{"compound": "AlGaIn2P4", "space_group": "#6", "system": "neutral P monovacancy (site 3 of 8), 32-site supercell", "expt.": "undoped Al0.25Ga0.25In0.5P (alloy, F-43m): band gap 2.25 eV (disordered alloy, at direct-indirect crossover composition)", "method": "DFT (PBEsol)", "calculated widest gap near the Fermi level [eV]": 0.211, "calculated gap between filled and empty levels [eV]": 0.000}
{"compound": "BaBr2", "space_group": "P31m", "system": "Sr substituting for Ba (site 1 of 2), 1 in 9", "method": "OFR2", "calculated widest gap near the Fermi level [eV]": 3.931, "calculated gap between filled and empty levels [eV]": 3.931}
{"compound": "Al7As5Sb2", "space_group": "#8", "system": "neutral Cu interstitial defect, 28-site supercell", "method": "HSE06 hybrid DFT", "calculated widest gap near the Fermi level [eV]": 0.394, "calculated gap between filled and empty levels [eV]": 0.000}
{"compound": "TiZr2HfSe8", "space_group": "#156", "method": "LC-ωPBE", "calculated widest gap near the Fermi level [eV]": 4.923, "calculated gap between filled and empty levels [eV]": 4.923}
{"compound": "SnSiGe2", "space_group": "C222", "method": "MS2", "calculated widest gap near the Fermi level [eV]": 0.698, "calculated gap between filled and empty levels [eV]": 0.698}
{"compound": "SnGe2SiO8", "space_group": "P2/m", "method": "HSE06 hybrid DFT", "calculated widest gap near the Fermi level [eV]": 3.901, "calculated gap between filled and empty levels [eV]": 3.901}
{"compound": "ilmenite-type ZnSiO3", "system": "Ir atom occupying a Si lattice site, site fraction 1/8", "method": "DFT-LDA", "calculated widest gap near the Fermi level [eV]": 2.300, "calculated gap between filled and empty levels [eV]": 0.000}
{"compound": "Mg2InCr3S8", "space_group": "R-3m", "system": "Cu substituting for Mg, 1 in 4", "method": "HSE06 hybrid DFT", "remark": "not the ground state", "calculated widest gap near the Fermi level [eV]": 1.495, "calculated gap between filled and empty levels [eV]": 0.000, "net spin moment of the cell [μB]": 17, "largest spin moment on one atom [μB]": 3.062}
{"compound": "GaAl4B3P8", "space_group": "Cm", "system": "neutral P vacancy (site 5 of 6), 32-atom cell", "method": "HSEsol", "remark": "doubtful: the run may have ended in a false, metastable or unconverged electronic or spin state", "calculated widest gap near the Fermi level [eV]": 0.574, "calculated gap between filled and empty levels [eV]": 0.000, "net spin moment of the cell [μB]": 0.000, "largest spin moment on one atom [μB]": 0.000}
{"compound": "wolframite-type NbScO4", "system": "Y atom occupying a Sc lattice site, site fraction 1/4", "expt.": "undoped NbScO4 (monoclinic wolframite-type, P2/c): band gap 4.8 eV (powder, UV-vis diffuse reflectance)", "method": "HSE06 hybrid DFT", "calculated widest gap near the Fermi level [eV]": 5.217, "calculated gap between filled and empty levels [eV]": 5.217}
{"compound": "SrPtTeO6", "space_group": "P312", "method": "HISS", "calculated widest gap near the Fermi level [eV]": 5.130, "calculated gap between filled and empty levels [eV]": 5.130}
{"compound": "In2ZnSe4", "space_group": "#111", "system": "neutral Zn antisite on the In site, 28-site supercell", "expt.": "undoped In2ZnSe4 (phase not stated): band gap 1.82 eV (single crystal, photoelectric measurements)", "method": "WC", "calculated widest gap near the Fermi level [eV]": 0.809, "calculated gap between filled and empty levels [eV]": 0.000}
{"compound": "Sn3Ta2SSe9", "space_group": "#1", "system": "neutral Se monovacancy (site 5 of 9), 30-site supercell", "method": "r²SCAN+D3(BJ)", "calculated widest gap near the Fermi level [eV]": 0.490, "calculated gap between filled and empty levels [eV]": 0.000}
{"compound": "SnCdAg2S4", "space_group": "#121", "method": "RS-DDH", "calculated widest gap near the Fermi level [eV]": 1.345, "calculated gap between filled and empty levels [eV]": 1.345}
{"compound": "SiO2", "space_group": "#182", "system": "Pb atom occupying a Si lattice site, site fraction 1/12", "expt.": "undoped SiO2 (phase not stated): band gap 9.0 eV (indirect)", "method": "DD-RSH-CAM", "calculated widest gap near the Fermi level [eV]": 8.220, "calculated gap between filled and empty levels [eV]": 8.220}
{"compound": "wolframite-type VInO4", "system": "Ru atom occupying an In lattice site, site fraction 1/8", "method": "PBEsol+U", "calculated widest gap near the Fermi level [eV]": 0.825, "calculated gap between filled and empty levels [eV]": 0.211}